Simulation summary

When MoSnW (space group I4/mmm) (1.5 GPa) is calculated with r2SCAN meta-GGA, the volume per atom is 18.5 Å3/atom. When Ag2MgGeS2Se2 (space group Fmm2) is calculated with PET-OMAD-S (machine-learned potential), the E_f is -0.47 eV per atom. When GeO4Pt (space group I41md) is calculated with vdW-DF-C09, the hole eff. mass (directional harmonic avg.) is 1.772 m_0. When Ag2Ba2F2SeTe (space group P4mm) ((100) plane strained biaxially by -1.5%) is calculated with HSE06 hybrid DFT, the unit cell dimension c is 9.527 angstrom, the mass density is 6.497 g/cm3, the mean nearest-neighbour distance is 2.719 angstrom, the shortest center-to-vertex distance in the Ba coordination polyhedron is 2.620 angstrom, the maximum distance from Ba to its first-shell neighbors is 2.686 angstrom and the strain perpendicular to the (100) plane is 1.042 %. We ran CAM-B3LYP on Al3InS6 (space group Cm) (+3% biaxial strain in the (001) plane, other dimensions held) and found that its calculated direct band gap is 6.309 eV. We ran LAK on Al2Ru4TaTi (space group P4/mmm) and found that its calculated electronic band gap is 0.00 eV. We ran HSE06+D3(BJ) on CdI2-type HfSe2 (ε_[0001] = +2%, uniaxial) and found that its calculated electronic band gap is 1.15 eV. Measurements on unstrained HfSe2 (1T octahedral layered, P-3m1) find a band gap of 1.13 eV. When S2Sn (space group Pnnm) is calculated with HSE06 hybrid DFT, the volume per atom is 26.6 Å3/atom. When CuTiZr2 (space group P42/mmc) is calculated with MS-B86bl (remark: doubtful: it includes the strain energy of another functional's geometry), the E_f is 0.02 eV per atom. When PtRhTi (space group Imm2) is calculated with HSE06 hybrid DFT, the min. optical phonon freq. at Γ (imag. as negative) is 83.74 1/cm. We ran HSE06 hybrid DFT on CdLiPTe4 (space group I-4) (ε_[110] = -0.8%, uniaxial) and found that its min. optical phonon freq. at Γ (imag. as negative) is 27.74 1/cm. When CaMgTe2 (space group R-3m) is calculated with ωB97X, the calculated electronic band gap is 6.49 eV. When Al2In2P3Sb (space group Amm2) is calculated with DFT-LDA, the E_f is -0.29 eV per atom. We ran DFT (PBEsol) on CsNbS3 (space group Amm2) and found that its min. optical phonon freq. at Γ (imag. as negative) is 46.06 1/cm. When Cu2S2SeSn (space group Imm2) is calculated with HSE06 hybrid DFT, the volume per atom is 21.4 Å3/atom. When HfIn5Pt4 (space group C2/m) is calculated with DFT (PBEsol), the longitudinal sound speed in the polycrystalline material is 3.900 km s⁻¹, the isotropic aggregate V_S is 1.907 km s⁻¹ and the Θ_D (elastic) is 235.3 K. When CuNaS (space group P63/mmc) is calculated with HSE06 hybrid DFT (remark: without LO-TO splitting), the highest-frequency Γ mode without LO–TO splitting is 263 1/cm. When Si6CSn2Ge3 (space group C2) (+1.6% biaxial strain in the (001) plane) is calculated with DFT (PBEsol), the min. optical phonon freq. at Γ (imag. as negative) is 69.95 1/cm. We ran HSE06+D3(BJ) on Sb2SSeTe (space group P21/m) (+1% biaxial strain in the (010) plane) and found that its calculated electronic band gap is 0.26 eV. When GaMgPt6 (space group P4/mmm) is calculated with MACE-MPA-0 (machine-learned potential), the min. optical phonon freq. at Γ (imag. as negative) is 64.73 1/cm. When O2Si (space group P-3m1) is calculated with r2SCAN+D3(BJ) (remark: doubtful), the unit cell dimension c is 4.546 angstrom. We ran DFT (PBEsol) on Cl3FrInTl (space group Cmmm) and found that its E_f is -1.19 eV per atom. We ran r2SCAN+rVV10 on S5Se5Ti4Zr (space group P3m1) and found that its mean density of states in a window of roughly ±0.4 eV centred on E_F is 0.264 states/eV per atom. When PtS2Se2Ti (space group P-3m1) is calculated with r2SCAN+D3(BJ)+SOC, the mean density of states in a window of roughly ±0.2 eV centred on E_F is 0.273 states/eV per atom.